Calculated properties

| crystal | space group | system | method | remark | volume [A^3/atom] | measured |
|---|---|---|---|---|---|---|
| LaNi2C4 | I41/amd | - | DFT (r2SCAN) | - | 11.3 | - |
| Mg2Pd5P2 | P4/mmm | - | r2SCAN+rVV10 | - | 15.2 | - |
| C4H5N3O2 | P1 | at 4 GPa | r2SCAN+D3(BJ) | - | 7.9 | C4H5N3O2 (P1) at ambient pressure: volume = 9.69 Å³/atom (105 K, diffraction) |
| Pb3CdTe4 | P-43m | - | GFN1-xTB (tight binding) | - | 42.1 | - |
| Nb5WMo4 | P4/mmm | - | PET-OMat-S (machine-learned potential) | - | 17.0 | - |
| NbWCoCu | Pmm2 | - | PET-OMat-S (machine-learned potential) | - | 14.1 | - |
| InB6N4P3 | Imm2 | - | PET-OMat-S (machine-learned potential) | - | 9.5 | - |
| FeNi2 | P-3m1 | - | EAM (force field) | - | 11.1 | - |
| ZnCdO4 | P21/c | - | SCAN+rVV10 | - | 10.9 | - |
| Zn2BeCd3Se6 | P3m1 | - | PET-MAD-S 1.6 (machine-learned potential) | - | 24.7 | - |
| TiCu3Al8 | C222 | at 6 GPa | EAM (force field) | doubtful: it relaxed to a cell whose proportions differ from the given one's by over 8% | 15.6 | - |
| hcp copper | P63/mmc | - | MEAM (force field) | - | 11.8 | Cu (Fm-3m): volume = 11.79 Å³/atom (293 K, diffraction) |